* HgMn<sub>2</sub>Te<sub>2</sub> (No. 139): r²SCAN+rVV10 theoretical density 6.44 g/cm^3, energy above the convex hull of competing phases 52 meV/atom, atomization energy per atom 2.94 eV atom⁻¹
* α-AlF3 (R-3c): derived from diffusion Monte Carlo on cohesion (with LDA's fixed nodes) and from the RPA on formation and cohesion (on r²SCAN's orbitals) cohesive energy missed by the RPA 0.27 eV atom⁻¹
* BiScO<sub>2</sub> (No. 42): r²SCAN+rVV10 theoretical density 7.05 g/cm^3, energy above the convex hull of competing phases 81 meV/atom, atomization energy per atom 5.76 eV atom⁻¹, DOS at the Fermi level 0.06 per eV per atom
* MgNi<sub>2</sub>O<sub>4</sub> (No. 74): HSE average altermagnetic splitting ⟨ΔE⟩ from HSE06 0.071 eV
* BeInAl<sub>2</sub>SiN<sub>5</sub>(100) (No. 4): r²SCAN specific surface energy 1.9 J/m2
* SrNiPd<sub>4</sub> (No. 187): r²SCAN formation energy per atom -0.3 eV atom⁻¹
* KLiHgGe (No. 11): r²SCAN theoretical density 4.28 g/cm^3, energy above the convex hull of competing phases 135 meV/atom, atomization energy per atom 1.90 eV atom⁻¹
* Sc2Te (P63/mmc): r²SCAN+rVV10 formation energy per atom -0.7 eV atom⁻¹
* FeGeSi (No. 64): r²SCAN formation energy per atom 0.0 eV atom⁻¹
* triclinic Ba1 Hf1 Sn1 Te5 (P-1, #2): r²SCAN theoretical min. direct gap 0.52 eV
* CoO (No. 136): r²SCAN+U V/N 13 Å^3/atom; vs expt.: CoO (Fm-3m): volume = 9.71 Å³/atom (diffraction)
* SrCuZnF7 (P21/c): HSE formation energy per atom -2.6 eV atom⁻¹
* stannite Cu2ZnSiS4 (I-42m), (101) surface: r²SCAN specific surface energy 0.7 J/m2
* KZr<sub>3</sub>F<sub>13</sub> (No. 166): r²SCAN+rVV10 bulk modulus 53 GPa
* Ca<sub>3</sub>HfO<sub>5</sub> (No. 12): r²SCAN theoretical density 4.84 g/cm^3, energy above the convex hull of competing phases 107 meV/atom, atomization energy per atom 6.33 eV atom⁻¹
* Ba<sub>5</sub>Fe<sub>8</sub>Ru<sub>2</sub>As<sub>10</sub> (No. 87): r²SCAN shear modulus G 30 GPa, Young's modulus 77 GPa
* CuGa3P2S2 (P-4m2): r²SCAN+rVV10 formation energy per atom -0.6 eV atom⁻¹
* Li<sub>6</sub>MgV<sub>3</sub>O<sub>3</sub>H<sub>6</sub>F<sub>23</sub> (No. 146): HSE formation energy per atom -2.6 eV atom⁻¹
* HfTi<sub>2</sub>Mn<sub>8</sub>Zn (No. 8): r²SCAN bulk modulus 70 GPa
* TiMn2 (Cmcm): r²SCAN magnetic moment per atom 0.6 μB/atom
* CuMnInO<sub>4</sub> (No. 10): r²SCAN+U formation energy per atom -1.6 eV atom⁻¹
* Sc<sub>3</sub>AsO<sub>6</sub> (No. 61): r²SCAN+rVV10 formation energy per atom -3.2 eV atom⁻¹
* Zn3InN3 (P42/nmc), no spin: r²SCAN theoretical density 6.56 g/cm^3, atomization energy per atom 2.88 eV atom⁻¹, DOS at the Fermi level 0.008 per eV per atom
* CoRu3Ga4 (P4/mmm): r²SCAN shear modulus G 98 GPa, Young's modulus 255 GPa